DFT results

Within HSE12s, Nb₁₁Ta [#65] is found to have an average volume per atom of 18 A^3/atom.
Ba₃FeSn₂O₉ [#164] was studied in PET-OMat-S (machine-learned potential), where its average volume per atom equals 14 A^3/atom.
MnFePt₂Ni₄ [#115] was studied in DFT (r2SCAN), where its average volume per atom equals 12 A^3/atom.
Ti3Rh2Cu2Al [Pmm2] (+2.4% biaxial strain in the (001) plane) was studied in DFT (PBEsol), where its average volume per atom equals 14 A^3/atom.
Sr2MgCl6 [C2/m] was studied in DFT (PBEsol), where its average volume per atom equals 25 A^3/atom.
Within r²SCAN+D3(BJ), Zr3S3Se2Te [P3m1] (-0.8% biaxial strain in the (0001) plane) is found to have an average volume per atom of 25 A^3/atom.
InGa₂BP₄ [#1] was studied in PET-OMAD-S (machine-learned potential), where its average volume per atom equals 19 A^3/atom.
Within MACE-MPA-0 (machine-learned potential), V₈Au [#139] (-1% axial strain in the [001] direction) is found to have an average volume per atom of 14 A^3/atom.
Ir₂Co₃PtAl₂ [#47] (ε_biax = -1% in the (001) plane) was studied in DFT (PBEsol), where its average volume per atom equals 13 A^3/atom.
Within hybrid DFT (HSE06), Hf₄Ti₂SiGe₃ [#38] (-2.4% axial strain in the [100] direction) is found to have an average volume per atom of 18 A^3/atom.
Within SCAN, Sb₂Te₃ [#167] is found to have an average volume per atom of 36 A^3/atom. In the lab, Sb2Te3 (R-3m) shows a volume of 31.97 Å³/atom (302 K, diffraction).
Within r²SCAN+rVV10, Hf₄SnSe₈Te₂ [#156] is found to have an average volume per atom of 27 A^3/atom.